HSE06 gives Sc$_{3}$IrO$_{6}$ in R-3 a theoretical minimum direct band gap of 3.87 eV.
HSE06 gives Be$_{2}$Ge$_{2}$SbP$_{3}$ in C2 a theoretical minimum direct band gap of 1.42 eV and a theoretical energy gap including spin-orbit interaction of 1.00 eV.
HSE06 predicts that gallium orthoborate in P3$_{1}$21 has a theoretical minimum direct band gap of 6.09 eV, a theoretical energy gap including spin-orbit interaction of 5.83 eV, a crystal density of 3.83 g/cm^3 and a ΔE vs. competing phases of 19 meV per atom.
HSE06+D3 gives Bi2Sb2Te3Se3 in R3m a theoretical minimum direct band gap of 0.37 eV, a theoretical energy gap including spin-orbit interaction of 0.19 eV, a crystal density of 7.40 g/cm^3 and a ΔE vs. competing phases of 1 meV per atom.
HSE06 gives BaP$_{2}$ in P2$_{1}$/c a theoretical minimum direct band gap of 1.15 eV and a theoretical energy gap including spin-orbit interaction of 1.15 eV.
PBE0 gives Ga$_{2}$Si$_{2}$O$_{7}$ in P2$_{1}$/c a theoretical minimum direct band gap of 6.60 eV, a crystal density of 4.21 g/cm^3 and a ΔE vs. competing phases of 41 meV per atom.
HSE06 predicts that TlHgAsS$_{3}$ in Cmce has a theoretical minimum direct band gap of 2.47 eV.
r²SCAN+rVV10 gives I-copper tungsten selenide a theoretical minimum direct band gap of 1.59 eV.
HSE06 predicts that SrMn$_{2}$As$_{2}$ in I4/mmm has a theoretical minimum direct band gap of 1.38 eV.
HSE06 predicts that chalcopyrite ZnSiAs2 in I-42d has a theoretical minimum direct band gap of 1.78 eV, a theoretical energy gap including spin-orbit interaction of 1.72 eV, a crystal density of 4.66 g/cm^3 and a ΔE vs. competing phases of -92 meV per atom. As measured, ZnSiAs2 (I-42d) has a smallest direct gap of 2.13 eV (chalcopyrite, 300 K, A transition, pseudodirect material), a band gap of 1.75 eV and a density of 4.69 g/cm³ (chalcopyrite, pycnometric).
HSE06 predicts that aluminum orthoarsenate in Pbcn has a theoretical minimum direct band gap of 2.76 eV.
HSE06 gives 1T-HfS2 in P-3m1 a theoretical minimum direct band gap of 2.74 eV and a theoretical energy gap including spin-orbit interaction of 1.74 eV. Experiment gives it a band gap of 1.7 eV.